DFT results

Q: What does GGA-PBEsol give for Ru₂CoCu (space group #166) (remark: without LO-TO splitting)?
A: The maximum zone-center phonon frequency (no LO-TO splitting) is 273 cm⁻¹.

Task: estimate the GGA-PBEsol result for CuGe₂As₃ (space group #9) (remark: without LO-TO splitting).
Answer: maximum zone-center phonon frequency (no LO-TO splitting) 270 cm⁻¹

Q: What does PET-OMat-S (machine-learned potential) give for CaNiSi (space group #129) (remark: without LO-TO splitting)?
A: The maximum zone-center phonon frequency (no LO-TO splitting) is 315 cm⁻¹.

Task: estimate the PET-OMAD-S (machine-learned potential) result for Ag₂CuSiTe₄ (space group #121) (+1% strain applied along the [001] axis) (remark: without LO-TO splitting).
Answer: maximum zone-center phonon frequency (no LO-TO splitting) 325 cm⁻¹

Task: estimate the GGA-PBEsol result for SrRhGe₃ (space group #107) (pressurized to 7.5 GPa) (remark: without LO-TO splitting).
Answer: maximum zone-center phonon frequency (no LO-TO splitting) 279 cm⁻¹

Task: estimate the PET-OMat-S (machine-learned potential) result for Ca₂Pd₃Si (space group #166) (+2% (112̄0) biaxial strain, out-of-plane dimension fixed) (remark: without LO-TO splitting).
Answer: maximum zone-center phonon frequency (no LO-TO splitting) 227 cm⁻¹

Task: estimate the PET-OMat-S (machine-learned potential) result for PtPd₅ (space group #187) (remark: without LO-TO splitting).
Answer: maximum zone-center phonon frequency (no LO-TO splitting) 201 cm⁻¹

Task: estimate the LDA result for zincblende indium phosphide (+2% (110) biaxial strain, out-of-plane dimension fixed) (remark: without LO-TO splitting).
Answer: maximum zone-center phonon frequency (no LO-TO splitting) 293 cm⁻¹
In the lab, InP (F-43m) shows a highest zone-centre phonon of 304 cm⁻¹ (at room temperature, by Raman scattering, on a single crystal).

Q: What does HSE give for V3N (space group P6322) (remark: without LO-TO splitting)?
A: The maximum zone-center phonon frequency (no LO-TO splitting) is 692 cm⁻¹.

Task: estimate the GGA-PBEsol result for In₃Ir₂Ag (space group #123) (remark: without LO-TO splitting).
Answer: maximum zone-center phonon frequency (no LO-TO splitting) 186 cm⁻¹

Task: estimate the PET-OMat-S (machine-learned potential) result for TiNi₄Ga (space group #216) (remark: without LO-TO splitting).
Answer: maximum zone-center phonon frequency (no LO-TO splitting) 419 cm⁻¹

Task: estimate the GGA-PBEsol result for YGe₃ (space group #63) (+1.6% equibiaxial strain in (010)) (remark: without LO-TO splitting).
Answer: maximum zone-center phonon frequency (no LO-TO splitting) 252 cm⁻¹

Q: What does r²SCAN give for Mg₃Zn₄S₇ (space group #160) (remark: without LO-TO splitting)?
A: The maximum zone-center phonon frequency (no LO-TO splitting) is 419 cm⁻¹.

Task: estimate the r²SCAN result for thortveitite-type scandium disilicate (-0.5% strain applied along the [001] axis) (remark: without LO-TO splitting).
Answer: maximum zone-center phonon frequency (no LO-TO splitting) 1162 cm⁻¹

Task: estimate the PET-OMAD-S+D3(BJ) (machine-learned potential) result for CsKCa₂Sb₂ (space group #99) (remark: without LO-TO splitting).
Answer: maximum zone-center phonon frequency (no LO-TO splitting) 211 cm⁻¹

Task: estimate the HSE result for BaAuSi2Ge (space group I4mm) (remark: without LO-TO splitting).
Answer: maximum zone-center phonon frequency (no LO-TO splitting) 309 cm⁻¹

Task: estimate the r²SCAN result for Y₃AgGa₂ (space group #123) (remark: without LO-TO splitting).
Answer: maximum zone-center phonon frequency (no LO-TO splitting) 165 cm⁻¹

Task: estimate the GGA-PBEsol result for BaRh2Ga (space group R-3m) (remark: without LO-TO splitting).
Answer: maximum zone-center phonon frequency (no LO-TO splitting) 230 cm⁻¹

Task: estimate the r²SCAN+D3(BJ) result for 2H-vanadium ditelluride (remark: without LO-TO splitting).
Answer: maximum zone-center phonon frequency (no LO-TO splitting) 301 cm⁻¹

Task: estimate the GGA-PBEsol result for chalcopyrite magnesium germanium phosphide (+0.8% strain applied along the [001] axis) (remark: without LO-TO splitting).
Answer: maximum zone-center phonon frequency (no LO-TO splitting) 380 cm⁻¹

Q: What does r²SCAN give for TiPb2O6 (space group P-31m) (remark: without LO-TO splitting)?
A: The maximum zone-center phonon frequency (no LO-TO splitting) is 660 cm⁻¹.

Task: estimate the r²SCAN result for β-bismuth tetratitanate (+0.5% strain applied along the [010] axis) (remark: without LO-TO splitting).
Answer: maximum zone-center phonon frequency (no LO-TO splitting) 897 cm⁻¹

Q: What does r²SCAN give for HgZn₃STe₃ (space group #156) (+1.6% equibiaxial strain in (101̄0)) (remark: without LO-TO splitting)?
A: The maximum zone-center phonon frequency (no LO-TO splitting) is 296 cm⁻¹.

Task: estimate the GGA-PBEsol result for Ca3La2 (space group R-3m) (remark: without LO-TO splitting).
Answer: maximum zone-center phonon frequency (no LO-TO splitting) 147 cm⁻¹